InGaSe2 [I4/mcm, tetragonal], +1.6% uniaxial strain along [100] by LDA => unit-cell parameter c 6.193 Å, theoretical density 6.001 g/cm^3, mean nearest-neighbor separation 2.588 Å, smallest first-neighbour distance of indium 3.097 Å, maximum distance from In to its first-shell neighbors 3.315 Å; vs expt.: unstrained InGaSe2 (I4/mcm): a = 8.051, c = 6.317 Å (X-ray diffraction)